[GGA-PBE] CCr₃N₄Ta₂ (space group P3m1, #156): near-Fermi-level density of states (DOS, window half-width ≈ 0.2 eV) = 0.504 states/eV per atom, spin polarisation of the electronic states near the Fermi level = 30.72 %, maximum local spin moment = 0.534 Bohr magnetons
[GGA-PBE] Al₃Ga₂N₆Y (space group Cm, #8): average volume per atom = 12.1 A^3/atom
[PET-MAD-S 1.6 (machine-learned potential)] InAlPBi (space group R3m): average volume per atom = 28.5 A^3/atom
[DFT-LDA] HgBeS2 (space group P63mc): average volume per atom = 18.7 A^3/atom
[DFT-LDA] BiI₆Sb, two-dimensional structure, uniaxial strain ε_xx = -2%, x ∥ shortest lattice vector (remark: doubtful): hole conductivity effective mass (directional harmonic mean) = 1.176 m_0
[r²SCAN] CuIn (space group P4/mmm, #123), relaxed from Cmmm (remark: doubtful: it includes the strain energy of another functional's geometry): formation energy from the elements = 0.13 eV atom⁻¹
[HSE06@PBE] CaHgOS (space group P6₃mc, #186), +1.6% (0001) biaxial strain: calculated E_gap = 1.80 eV
[GGA-PBEsol] CsAlO2 (space group Fd-3m): crystal density = 4.760 g/cm³, average nearest-neighbour interatomic distance = 2.160 Å, cell length a = 8.121 Å, average distance from the Cs site to its 20 nearest neighbors = 3.426 Å [measured: a = 8.098 Å (diffraction)]
[r2SCAN+rVV10] PbSnSSe (space group Amm2), -2% uniaxial strain along [100]: electron effective mass m* = 0.21 m_0
[PET-OMAD-S+D3(BJ) (machine-learned potential)] ordered Ge₀.₅Si₂.₅N₄ (space group Pm, #6), -2% (001) biaxial strain: strain energy per atom = 11.51 meV per atom, average in-plane stress (tensile positive) = -8.796 GPa
[PET-MAD-S 1.6 (machine-learned potential)] Mo₂W (space group P3̄m1, #164), -1% (0001) biaxial strain (remark: without LO-TO splitting): highest optical phonon frequency at Γ = 203 cm-1
[optB86b-vdW] rock-salt SbSn, -2% uniaxial deformation along [111] (remark: doubtful: the k-mesh, or the interpolation on it, may be too coarse): near-Fermi-level density of states (DOS, window half-width ≈ 0.2 eV) = 0.495 states/eV per atom, Fermi velocity averaged over the Fermi surface = 12.70 10⁵ m/s
[vdW-DF-cx] AsCl₅Mg₄ (space group P6̄2m, #189): electron effective mass m* = 0.31 m_0
[PET-OMat-S (machine-learned potential)] C₄NbWZr₂ (space group C2/m, #12), -2.4% uniaxial deformation along [100]: average volume per atom = 11.7 A^3/atom
[GGA-PBE] HfO₆Sr₂Ti (space group P4/mmm, #123), P = 5 GPa: volume change = -2.854 %
[DFT-LDA] Cd2Bi2Te5 (space group P-3m1) (remark: without LO-TO splitting): highest optical phonon frequency at Γ = 162 cm-1